Computed values

| crystal | space group | case | method | result | experiment |
|---|---|---|---|---|---|
| SbTaC2 | No. 160 | lattice fixed to that of SbVC2 | PBE+D3(BJ) | mean nearest-neighbour distance 2.062 angstrom; average of the 4 shortest interatomic distances from the Ta site 2.020 angstrom | - |
| Cs2HF | No. 166 | +1.2% [0001] uniaxial strain | PET-OMAD-S+D3(BJ) (machine-learned potential) | min. optical phonon freq. at Γ (imag. as negative) 45.42 1/cm | - |
| NiAs-type MoN | P63/mmc | - | DFT-PBE | V/N 10 Å³ per atom | MoN (P63mc): volume = 10.01 Å³/atom (diffraction) |
| Al3PAs2 | No. 186 | - | GFN1-xTB (tight binding) | min. optical phonon freq. at Γ (imag. as negative) 37.21 1/cm | - |